First-principles data

Pd₃InSn₂ (space group P6̄m2, hexagonal) (1 GPa) was studied in DFT-LDA, where its density of states within about 0.2 eV of the Fermi level equals 0.488 states/eV per atom.
Within DFT (PBEsol), MoMn₃Se₄ (space group P4̄3m, cubic) (remark: doubtful) is found to have a volume of 20.8 Å³ per atom.
Na3RuF7 (space group Cm) (on the lattice of Ag3RuF7) was studied in DFT (PBEsol), where its largest spin moment on one atom equals 1.255 μB.
Within DFT (PBEsol), Ir3Se2Te4 (space group C2/m) is found to have a density of states within about 0.2 eV of the Fermi level of 0.174 states/eV per atom.
Experimentally, UPb3 (Pm-3m) has a band gap of 0 eV (a metal, no gap). Within HSE06 hybrid DFT, AuCu3-type UPb₃ is found to have a computed band gap of 0.00 eV.
Within DFT (PBEsol), Cd₅SnS₅Se (space group Cm, monoclinic) is found to have a formation energy of -0.53 eV per atom.
Within DFT (PBEsol), WCoFe₆ (space group Fmmm, orthorhombic) (remark: doubtful) is found to have a density of states within about 0.2 eV of the Fermi level of 1.368 states/eV per atom, a spin polarisation near the Fermi level of -16.15 %, a largest spin moment on one atom of 0.962 μB, a magnetocrystalline anisotropy (positive for an easy axis) of 0.017 meV/atom, a magnetocrystalline anisotropy per volume (positive for an easy axis) of 0.252 MJ/m³ and an orbital moment of the most magnetic element of 0.032 μB.
Within r2SCAN meta-GGA, Y₃Ru₂In (space group P4/mmm, tetragonal) (+2% [100] uniaxial strain) is found to have a volume of 22.1 Å³ per atom.
Within r2SCAN meta-GGA, TiNb6In (space group Amm2) (at 3 GPa) is found to have a density of states within about 0.2 eV of the Fermi level of 0.887 states/eV per atom.
Within DFT (PBEsol), In₅Ga₂BN₈ (space group P3m1, trigonal) is found to have a volume of 13.3 Å³ per atom.
Fe₂TeSe₆ (space group P4₂/mnm, tetragonal) was studied in rSCAN, where its density of states within about 0.4 eV of the Fermi level equals 0.651 states/eV per atom, its spin polarisation near the Fermi level equals 5.17 % and its largest spin moment on one atom equals 2.929 μB.
MoNiCuAl (space group P4mm, tetragonal) was studied in DFT (PBEsol), where its density of states within about 0.2 eV of the Fermi level equals 0.517 states/eV per atom and its mean Fermi velocity equals 4.555 10⁵ m/s.
In experiments on C14H16Cu2N8S4 (P-1) at ambient pressure, the volume is 11.05 Å³/atom (100 K, diffraction). Within r²SCAN+rVV10, C₁₄H₁₆Cu₂N₈S₄ (space group P1̄, triclinic) (0.5 GPa) is found to have a volume of 10.3 Å³ per atom.
Within rev-vdW-DF2, SnTeS4 (space group P1) is found to have an energy relative to the C2/m order of -4.164 meV/atom.
Within r2SCAN meta-GGA, lead(II) zirconate (space group Amm2, orthorhombic) (shear strain of +1.5% between the [100] and [010] directions) is found to have a computed smallest direct gap of 3.364 eV.
COSe (space group R3m, rhombohedral) (keeping the COS lattice) was studied in r²SCAN+D3(BJ), where its elastic constant C33 equals 58.84 GPa, its elastic constant C44 equals 4.11 GPa and its Poisson's ratio (Hill average) equals 0.278.
Within r²SCAN+D3(BJ), C₂N₂O₆S₂ (space group C2/c, monoclinic) (6 GPa) (remark: without LO-TO splitting) is found to have a highest zone-center phonon frequency of 1744 cm⁻¹.
Within DFT-LDA, AgCu₃ (space group Pmmn, orthorhombic) is found to have a density of states within about 0.2 eV of the Fermi level of 0.299 states/eV per atom.
BaLaFeSbO₆ (space group Cm, monoclinic) was studied in r2SCAN meta-GGA, where its mean distance from the Sb site to its 6 nearest neighbours equals 1.999 Å.
NS₂ (space group P4₂nm, tetragonal) was studied in r²SCANh, where its computed smallest direct gap equals 2.314 eV.
NbS (space group P-6m2) (-2% biaxial strain in the (10-10) plane) was studied in PET-MAD-S 1.6 (machine-learned potential), where its energy relative to the unstrained cell equals 12.12 meV/atom and its mean in-plane stress, positive in tension equals -6.200 GPa.
Within DFT (PBEsol), VMnCoPt (space group Pmmm, orthorhombic) (remark: doubtful) is found to have an orbital moment of the most magnetic element of 0.024 μB.
Within DFT (PBEsol), TiOF2 (space group P4/mmm) is found to have a bulk modulus of 140 GPa.
Within DFT (PBEsol), CrPt₆Pb (space group P4/mmm, tetragonal) (remark: doubtful) is found to have a magnetocrystalline anisotropy (positive for an easy axis) of 0.524 meV/atom and a magnetocrystalline anisotropy per volume (positive for an easy axis) of 5.367 MJ/m³.
Cd4SSe2Te (space group I-42m) was studied in PET-OMat-S (machine-learned potential), where its formation energy equals -0.58 eV per atom.
In₄CuO₇ (space group C2/m, monoclinic) (4 GPa) was studied in DFT (PBEsol), where its volume equals 13.0 Å³ per atom.
Within rMS-RPBEl, C₁₂H₈AgN₅Te₃ (space group C2, monoclinic) is found to have a computed smallest direct gap of 0.630 eV.
As measured, unstrained NiSe2 (Pa-3) has a volume of 17.65 Å³/atom (diffraction). NiSe2 (space group C2/m) (+3.6% biaxial strain in the (001) plane) was studied in PET-OMAD-S (machine-learned potential), where its volume equals 17.7 Å³ per atom.
Within r2SCAN meta-GGA, Au₂AgSn₄ (space group R3̄m, rhombohedral) is found to have a volume of 24.0 Å³ per atom.
Sr₅SSe₄ (space group Immm, orthorhombic) (keeping the Ba₅SSe₄ lattice) was studied in N12-SX, where its computed band gap equals 3.31 eV.
Within rVV10, fcc argon (1.5 GPa) (remark: doubtful) is found to have a hole mass (harmonic mean over directions) of 1.751 m_e.
Within TASK, an atomically thin sheet of GeSb₂Se₄ (remark: doubtful) is found to have an electron affinity of 4.09 eV.